{"compound": "C2HgN2S2", "space_group": "No. 12", "system": "at 2 gigapascals", "method": "r²SCAN+D3(BJ)", "volume [Å³/atom]": 17.7, "experiment": "C2HgN2S2 (C2/m) at ambient pressure: volume 20.12 Å³/atom (diffraction)"}